We ran optB86b-vdW on V4WC4P in R-3m, rhombohedral and found that its volume per atom is 10.2 Å³/atom.
We ran BEEF-vdW on AgCu in P4/mmm, tetragonal (+1% strain applied along the [100] axis) and found that its volume per atom is 15.5 Å³/atom.
In the lab, K5AuAs2 (P63/mmc) shows a volume of 34.15 Å³/atom (diffraction). When K5AuAs2 in R-3m, rhombohedral is calculated with MACE-MPA-0 (machine-learned potential), the volume per atom is 32.2 Å³/atom.
When In2Al2SeS3 in C2/m, monoclinic is calculated with PET-OMAD-S (machine-learned potential), the volume per atom is 25.9 Å³/atom.
When Ba3Ge2Si2 in Immm, orthorhombic (pressure: 1.5 GPa) is calculated with r2SCAN meta-GGA, the volume per atom is 28.4 Å³/atom.
When TmAgSe2 in P-421m is calculated with DFT (PBEsol), the volume per atom is 23.3 Å³/atom.
When C6Cl4O6Ru2 in C2/m (at 2 GPa) is calculated with r2SCAN+rVV10, the volume per atom is 16.1 Å³/atom.
Measurements on ZnPtF6 (R-3) find a volume of 12.37 Å³/atom (diffraction). We ran MACE-MPA-0 (machine-learned potential) on ZnPtF6 in R-3 and found that its volume per atom is 13.5 Å³/atom.
We ran r2SCAN+D3(BJ) on PdNb2S6 in C2/m, monoclinic (+1.2% (010) biaxial strain) and found that its volume per atom is 19.7 Å³/atom.
We ran MACE-MPA-0 (machine-learned potential) on LaAs2O4I in P4/mmm, tetragonal and found that its volume per atom is 16.2 Å³/atom.
When C16H4F6P2S2 in P-1, triclinic is calculated with r2SCAN+D3(BJ), the volume per atom is 12.3 Å³/atom.
When TiPt7 in I4/mmm, tetragonal (+0.5% (001) biaxial strain) is calculated with EAM (force field), the volume per atom is 15.3 Å³/atom.